First-principles data

RbSrFe4As4 in No. 12 was studied in PBEsol, where its formation enthalpy equals -0.41 eV/atom.
Within PBE, Ni4ZnO5 in No. 71 (+3% biaxial strain in the (001) plane, other dimensions held) (remark: doubtful) is found to have a density of states N(E) averaged over approximately EF ± 0.2 eV of 0.222 states/eV per atom and a degree of spin polarisation around EF of 9.08 %.
Within PBEsol, LaAgO2 in No. 187 (-3% biaxial strain in the (0001) plane) is found to have a volume of 17.0 A^3/atom.
ThB6 in Pm-3m (+1.6% biaxial strain in the (001) plane, other dimensions held) was studied in r2SCAN, where its lowest zone-center optical phonon frequency (negative if imaginary) equals 161.8 cm-1.
table salt in No. 194 (started as wurtzite) was studied in PBE, where its static dielectric constant κ equals 4.6. Measurements on NaCl (phase not stated) find a static permittivity of 5.9 (at 3 GHz).
Rb2KFeF5 in P4/mbm was studied in PBE+U, where its a-axis lattice constant equals 7.463 Å and its length of lattice vector c equals 6.637 Å.
Within SevenNet-l3i5 (machine-learned potential), KLaZr2O6 in No. 123 (remark: without LO-TO splitting) is found to have a highest Γ-point phonon frequency of 734 cm-1.
Ru3Co6Cu5 in No. 156 was studied in PET-OMat-S (machine-learned potential), where its formation enthalpy equals 0.14 eV/atom.
Within PBEsol, double perovskite barium magnesium tungstate in No. 225 (-1.6% biaxial strain in the (001) plane) is found to have a density of 7.447 g/cm3, a mean nearest-neighbor separation of 2.116 Å, a minimum first-shell distance around W of 1.921 Å, a maximum first-shell W–neighbour separation r_max of 1.941 Å and an out-of-plane strain normal to (001) of 1.395 %.
TiFe in Pm-3m was studied in LDA, where its density of states N(E) averaged over approximately EF ± 0.2 eV equals 0.333 states/eV per atom and its mean carrier speed at the Fermi energy equals 4.278 10⁵ m/s.
Within LDA, ordered Ga1.5Al0.5O3 in No. 146 (remark: doubtful: it includes the strain energy of another functional's geometry) is found to have a formation enthalpy of -2.54 eV/atom.
zinc-blende InP in F-43m (+2% uniaxial strain along [111], other dimensions held) was studied in RPBE, where its hole eff. mass (directional harmonic avg.) equals 0.077 m_e, its ΔE vs. the undeformed cell equals 3.181 meV/atom and its σ_uniaxial (tensile > 0) equals 2.119 GPa. As measured, unstrained InP (F-43m) has a hole mass of 0.64 m_e (density-of-states).
In2MoO6 in No. 136 was studied in r2SCAN, where its C13 equals 136.6 GPa, its C33 equals 377.8 GPa, its C44 equals 68.33 GPa, its Poisson's ratio νH in the Hill approximation equals 0.326, its polycrystalline longitudinal elastic wave velocity vl equals 6.763 km s⁻¹ and its polycrystalline transverse sound velocity equals 3.435 km s⁻¹.
Within LDA, Hf8O13 in R-3 is found to have a calculated band gap Eg of 0.92 eV.
Mg2SnSiN4 in I-4 was studied in GW (G0W0@PBE), where its calculated band gap Eg equals 3.45 eV.
InGa2Al5N8 in No. 111 was studied in PET-OMat-S (machine-learned potential), where its VRH shear modulus G equals 108.8 GPa, its Hill Young's modulus EH equals 270.4 GPa, its C11 equals 268.7 GPa, its C12 equals 127.3 GPa, its C13 equals 131.8 GPa and its C33 equals 257.0 GPa.
Zr2NbWC4 in No. 12 was studied in r2SCAN, where its minimum first-shell distance around Zr equals 2.314 Å and its maximum first-shell Zr–neighbour separation r_max equals 2.329 Å.
tungsten mononitride in No. 12 was studied in PET-OMAD-S (machine-learned potential) (remark: doubtful), where its volume equals 11.5 A^3/atom. Measurements on WN (P-6m2) find a volume of 10.23 Å³/atom (diffraction).
Within HSE06@PBE, Al8Te4Se3S in No. 156 is found to have a calculated lowest direct bandgap of 1.840 eV.
ordered GaP0.375As0.625 in No. 3 was studied in LAK (remark: doubtful: it includes the strain energy of another functional's geometry), where its formation enthalpy equals -0.51 eV/atom.
KI in P63/mmc (at 2 GPa) was studied in PBE, where its static dielectric constant κ equals 4.8. In experiments on KI (cubic, Fm-3m) at ambient pressure, the static permittivity is 5.1.
Within PBEsol, ScPb2BiO6 in No. 225 (remark: doubtful: it includes the strain energy of another functional's geometry) is found to have a formation enthalpy of -1.62 eV/atom.
Within AM05, NiAs-type scandium monotelluride (+2% biaxial strain in the (0001) plane) is found to have a density of states N(E) averaged over approximately EF ± 0.2 eV of 0.759 states/eV per atom, a ΔE vs. the undeformed cell of 3.844 meV/atom and an avg. in-plane stress (+ = tension) of 1.134 GPa.
Within PBE, ordered In0.75Al0.25P in No. 156 is found to have a volume of 24.9 A^3/atom.
Within PBEsol, NaSr2SiI in No. 99 (+4.5% shear strain between [100] and [001]) is found to have a ΔE vs. the undeformed cell of 0.503 meV/atom and a shear component of the stress tensor of 0.085 GPa.
CdPbSe2 in No. 99 (at 2 GPa) was studied in rev-vdW-DF2, where its volume equals 25.6 A^3/atom.
PbGeSSe in No. 6 was studied in rev-vdW-DF2, where its minimum first-shell distance around Se equals 2.606 Å and its maximum first-shell Se–neighbour separation r_max equals 3.242 Å.
Ni2SeS in P-6m2 was studied in MACE-MPA-0 (machine-learned potential), where its volume equals 14.5 A^3/atom.
Within Stillinger-Weber (force field), ordered Cd0.2Hg0.8S in No. 119 (+1.5% uniaxial strain along [110]) is found to have a ΔE vs. the undeformed cell of 0.998 meV/atom and a σ_uniaxial (tensile > 0) of 0.863 GPa.
lutetium nickel borocarbide in No. 139 (+1% biaxial strain in the (110) plane) was studied in PBE, where its density of states N(E) averaged over approximately EF ± 0.2 eV equals 0.503 states/eV per atom, its ΔE vs. the undeformed cell equals 2.558 meV/atom and its avg. in-plane stress (+ = tension) equals 3.872 GPa.
Within PBEsol, LaVO3 in Pm-3m (on the lattice of NdVO3) (remark: doubtful) is found to have a degree of spin polarisation around EF of 20.16 % and a maximum local spin moment of 0.448 Bohr magnetons. In experiments on unstrained LaVO3 (distorted perovskite, Pnma), the ordered moment is 1.3 μB (for V, neutron scattering).
YInAlN3 in No. 156 was studied in r2SCAN, where its electron effective mass equals 0.47 m_e.